First-principles data

HSE06 predicts that Ba2MgS2Br2 [I4/mmm] (+1.2% biaxial strain in the (001) plane) has a calculated bandgap of 3.55 eV.
Measurements on unstrained ZnSnSb2 (chalcopyrite, I-42d) find a band gap of 0.4 eV. r²SCAN gives ZnSnSb2 [I-42d, #122] (+3% uniaxial deformation along [100], cell otherwise fixed) a calculated bandgap of 0.00 eV.
HSE06 gives BaTi2AlO6 [Cm] (+2% uniaxial strain along [001]) a calculated bandgap of 1.82 eV.
LDA gives BaHfSb2O8 [C2/m] (-1.5% biaxial strain in the (001) plane) a calculated bandgap of 2.61 eV.
HSE06+D3 gives Sc2BiSbSe6 [Cm, #8] (under +1.5% shear between [001] and [010]) (remark: doubtful: the k-points may have missed a band edge, or a crossing of bands) a calculated bandgap of 1.47 eV.
HSE06 gives Ni3InSn3 [Cm, #8] a calculated bandgap of 0.00 eV.
LDA gives CoNiInSb [Pmma] (-1.5% biaxial strain in the (100) plane) a calculated bandgap of 0.00 eV.
Measurements on CaMoO4 (I41/a) find a band gap of 4.76 eV (single crystal, optical absorption edge). HSE06@PBE predicts that scheelite-type CaMoO4 [I41/a] has a calculated bandgap of 5.23 eV.
HSE06 predicts that Ba2Pt3CuSn4 [P-4m2, #115] (+4.5% uniaxial deformation along [001], cell otherwise fixed) has a calculated bandgap of 0.00 eV.
PBEsol gives wolframite InTaO4 a calculated bandgap of 3.60 eV.
HSE06 predicts that FeGa3 [P42/mnm, #136] (under +4.5% shear between [100] and [001]) has a calculated bandgap of 0.87 eV.
PBEsol gives Fe3B [I-42m] (+1.5% biaxial strain in the (001) plane) a calculated bandgap of 0.00 eV.
In experiments on unstrained Al2SiO5 (andalusite, Pnnm), the band gap is 9.2 eV (300 K, normal-incidence specular reflectance). r2SCAN0 gives Al2SiO5 [Pnnm, #58] (under +5.4% shear between [100] and [001]) a calculated bandgap of 7.90 eV.
HSE06 gives Ca2HfS4 [Pbam, #55] a calculated bandgap of 2.35 eV.
PBEsol gives NbCu7 [Fm-3m, #225] (biaxially strained by -1.6% in the (001) plane) a calculated bandgap of 0.00 eV.
HSE06 gives Mg2Ni10As3P [C2, #5] (biaxially strained by +3% in the (010) plane) a calculated bandgap of 0.00 eV.